low cristobalite (silica); PET-OMat-S (machine-learned potential); average volume per atom 15 Å³ per atom [lab value: volume = 14.27 Å³/atom (296 K, diffraction)]
thorium tritelluride (ThTe₃) [P2₁/m, No. 11]; r²SCAN+D3(BJ); average volume per atom 36 Å³ per atom
HfZrTi2O8 [P1]; PBE+rVV10L; average volume per atom 11 Å³ per atom
Ni₃Sn₄ [C2/m, No. 12]; PET-OMat-S (machine-learned potential); average volume per atom 18 Å³ per atom [lab value: volume = 17.86 Å³/atom (diffraction)]
Na₂LiTe₃ [Cmcm, No. 63]; PET-MAD-S 1.6 (machine-learned potential); average volume per atom 30 Å³ per atom
Ti2SiGe [P-6m2]; PET-OMat-S (machine-learned potential); average volume per atom 18 Å³ per atom
gray tin (tin); PBE; average volume per atom 37 Å³ per atom [lab value: volume = 34.19 Å³/atom (diffraction)]
BN [F-43m]; LDA; average volume per atom 6 Å³ per atom [lab value: volume = 5.91 Å³/atom (diffraction)]
AuCu3-type LaBi₃; r2SCAN; average volume per atom 31 Å³ per atom
ordered In₀.₅Ga₀.₅Se [Cm, No. 8]; r²SCAN+rVV10; average volume per atom 25 Å³ per atom
Rb₂Mg₂Br₃I₃ [P6̄m2, No. 187]; PET-OMat-S (machine-learned potential); average volume per atom 39 Å³ per atom
MgScAlO₄ [R3m, No. 160]; SevenNet-l3i5 (machine-learned potential); average volume per atom 11 Å³ per atom
ordered InAs₀.₅Sb₀.₅ [P3m1, No. 156]; PET-OMAD-S (machine-learned potential); average volume per atom 31 Å³ per atom
Bi₃SbSe₂STe₃ [Cm, No. 8]; PBE+D3(BJ); average volume per atom 30 Å³ per atom
In₃P₂As [I4/mmm, No. 139]; PBEsol; average volume per atom 21 Å³ per atom
Zn₂SnSiN₄ [Pc, No. 7]; PBE; average volume per atom 12 Å³ per atom
bcc indium; PBE; average volume per atom 28 Å³ per atom [lab value: In (I4/mmm): volume = 26.14 Å³/atom (diffraction)]
K₂La₂Zr₃SnO₁₂ [I4mm, No. 107]; PBE; average volume per atom 14 Å³ per atom
cubic rubidium hexabromostannate; PBEsol; average volume per atom 33 Å³ per atom
cubic boron phosphide; MACE-MPA-0+D3(BJ) (machine-learned potential); average volume per atom 11 Å³ per atom [lab value: volume = 11.68 Å³/atom (diffraction)]
HgPb2SnS4 [P2/m]; r2SCAN; average volume per atom 25 Å³ per atom
Ba2TiSnO6 [Fm-3m]; PBEsol; average volume per atom 13 Å³ per atom
PtNiGe₂ [Pmn2₁, No. 31]; PBE; average volume per atom 15 Å³ per atom
ordered AlAs₀.₇₅P₀.₂₅ [P4̄3m, No. 215]; LAK; average volume per atom 23 Å³ per atom
bismuth telluride (Bi₂Te₃) [R3̄m, No. 166]; r²SCAN+D3(BJ); average volume per atom 35 Å³ per atom [lab value: volume = 33.95 Å³/atom (diffraction)]
Ru₄GeB [P4mm, No. 99]; PET-OMat-S (machine-learned potential); average volume per atom 13 Å³ per atom
OsFe₃B₄ [Pm, No. 6]; PET-OMat-S (machine-learned potential); average volume per atom 9 Å³ per atom
W2MoN3 [P-6m2]; PBEsol; average volume per atom 10 Å³ per atom
YScN₂ [P4/mmm, No. 123]; PET-OMAD-S (machine-learned potential); average volume per atom 13 Å³ per atom
wurtzite InN [P63mc]; r2SCAN; average volume per atom 16 Å³ per atom [lab value: volume = 15.39 Å³/atom (diffraction)]
Ba₃ZrSn₂O₉ [P3̄m1, No. 164]; PBEsol; average volume per atom 14 Å³ per atom
Cd2P2O7 [C2/m]; MACE-MPA-0+D3(BJ) (machine-learned potential); average volume per atom 13 Å³ per atom [lab value: Cd2P2O7 (P-1): volume = 12.12 Å³/atom (292 K, diffraction)]